{"formula": "tetragonal strontium zirconium trioxide", "case": "(001) biaxial strain, ε = -1.2%", "xc": "rigid-ion Morse (force field)", "V/N [Å3/atom]": 13.9, "experiment": "unstrained SrZrO3 (Pnma): volume 13.79 Å³/atom (diffraction)"}
{"formula": "GeSiCSn", "sg": "#160", "case": "(0001) biaxial strain, ε = -2%", "xc": "PET-OMat-S (machine-learned potential)", "V/N [Å3/atom]": 18.4}
{"formula": "GaAlP2", "sg": "#156", "case": "P3m1 site ordering, fraction of unlike pairs = 25%", "xc": "RPBE", "V/N [Å3/atom]": 21.6}
{"formula": "dicalcium ruthenate (Ca2RuO4)", "sg": "#64", "case": "(001) biaxial strain, ε = +1%", "xc": "DFT-PBEsol", "remark": "doubtful", "V/N [Å3/atom]": 12.3, "experiment": "unstrained Ca2RuO4 (Pbca): volume 12.69 Å³/atom (diffraction)"}
{"formula": "Ca3CdO4", "sg": "#65", "case": "ε_[100] = -0.5%, uniaxial", "xc": "DFT (r2SCAN)", "V/N [Å3/atom]": 13.6}
{"formula": "MgSiAs2", "sg": "Pna21", "xc": "DFT-PBEsol", "V/N [Å3/atom]": 23.5}
{"formula": "InGaAsSb", "sg": "#25", "xc": "PET-OMat-S (machine-learned potential)", "V/N [Å3/atom]": 29.9}
{"formula": "lithium fluoride (LiF)", "sg": "#225", "xc": "DFT-PBE", "V/N [Å3/atom]": 8.5, "experiment": "volume 8.17 Å³/atom (diffraction)"}
{"formula": "Mo4BCP2", "sg": "#164", "xc": "SevenNet-0 (machine-learned potential)", "V/N [Å3/atom]": 12.9}
{"formula": "TlLiTi4O8", "sg": "#216", "xc": "MACE-MPA-0 (machine-learned potential)", "V/N [Å3/atom]": 12.2}
{"formula": "Li4Mg", "sg": "#12", "case": "(001) biaxial strain, ε = +3%", "xc": "MACE-MPA-0 (machine-learned potential)", "V/N [Å3/atom]": 21.4}
{"formula": "SnCdGe2P4", "sg": "Cm", "xc": "PET-OMat-S (machine-learned potential)", "V/N [Å3/atom]": 23.4}
{"formula": "AlN", "sg": "F-43m", "xc": "SCAN", "V/N [Å3/atom]": 10.4, "experiment": "AlN (P63mc): volume 10.43 Å³/atom (diffraction)"}
{"formula": "Mg2SnGeO6", "sg": "R3", "case": "at 8 GPa", "xc": "revPBE+D3(BJ)", "V/N [Å3/atom]": 10.2}
{"formula": "InGaN2", "sg": "#31", "case": "(001) biaxial strain, ε = -2%", "xc": "GFN1-xTB (tight binding)", "V/N [Å3/atom]": 14.5}
{"formula": "TaMo3Se8", "sg": "Imm2", "case": "+1% biaxial strain in the (010) plane", "xc": "PBE+D3(BJ)", "V/N [Å3/atom]": 20.4}